Calculated properties

According to GGA-PBEsol, B19 WIr has a volume of 14.7 Å³ per atom. In experiments on WIr (Pmma), the volume is 14.78 Å³/atom (diffraction).
According to r²SCAN, ZnGaPO [#26] has a reflectance at 589 nm of 23.50 %, a refractive index at 589 nm of 2.817, an extinction coefficient at 589 nm of 0.401, a refractive index at 193 nm of 2.315 and an extinction coefficient at 193 nm of 2.107.
At the GGA-PBEsol level, Ca2MoSeO8 [P2/c] (2 + 2 superlattice) shows a hole mass (harmonic mean over directions) of 2.260 m_e.
According to r²SCAN, BaCrNiAs$_{2}$ [#119] (remark: doubtful: it includes the strain energy of another functional's geometry) has an energy of formation of -0.77 eV per atom.